{"formula": "KAl4O2N3", "sg": "P-4m2", "xc": "r2SCAN+rVV10", "magnetic moment [μB/atom]": 0.0}
{"formula": "ScTaC", "sg": "F-43m", "case": "(111) surface", "xc": "r²SCAN", "surface energy [J/m2]": 2.2}
{"formula": "Ta2Nb2Ge2C3", "sg": "P-3m1", "xc": "r²SCAN", "volume [Å³/atom]": 13}
{"formula": "RbZn2GaSe3S", "sg": "C2/c", "xc": "HSE06", "calculated band gap [eV]": 2.6}
{"formula": "Sr2FeTiO6", "sg": "R-3m", "xc": "r2SCAN+U", "shear modulus [GPa]": 109, "Young's modulus [GPa]": 270}
{"formula": "AgPt3F18", "sg": "R-3", "xc": "r²SCAN", "bulk modulus [GPa]": 10}
{"formula": "NaGdCd10O8S4", "sg": "P1", "xc": "r²SCAN", "formation energy [eV/atom]": -1.2}
{"formula": "In2TiO5", "sg": "Pnma", "xc": "r2SCAN+rVV10", "magnetic moment [μB/atom]": 0.0}
{"formula": "Sr2BeAs2", "sg": "Pmmn", "xc": "r2SCAN+rVV10", "magnetic moment [μB/atom]": 0.0}
{"formula": "(010)-oriented NiP surface", "sg": "Pbca", "xc": "the study of adsorption in HSE06 (starting from r2SCAN's structures)", "adsorption energy of H by HSE06 [eV]": -0.47, "adsorption energy of CO by HSE06 [eV]": -0.80, "adsorption energy of H less that of CO by HSE06 [eV]": 0.34}
{"formula": "SnSe2", "sg": "Fd-3m", "xc": "r2SCAN+rVV10", "volume [Å³/atom]": 27, "lab value": "SnSe2 (P-3m1): volume = 25.74 Å³/atom (diffraction)"}
{"formula": "Nb2Ge", "sg": "P-62m", "xc": "r²SCAN", "volume [Å³/atom]": 17}
{"formula": "(130)-oriented HfIrZn surface", "sg": "Cmcm", "xc": "r²SCAN", "work function [eV]": 4.0}
{"formula": "BaLa5Sb6", "sg": "C2/m", "case": "(10-1) surface", "xc": "r²SCAN", "surface energy [J/m2]": 0.5}
{"formula": "LiZnGa3As4", "sg": "P-43m", "xc": "r2SCAN+rVV10", "formation energy [eV/atom]": -0.5}
{"formula": "LaAsO4", "sg": "I41/amd", "case": "ion: H, by: interstitial, directions: 1", "xc": "a search for hops corrected in HSE06 (with a learned potential, which alone relaxed some or all structures)", "migration barrier for interstitial H along the easiest path, by HSE06 [eV]": 0.25}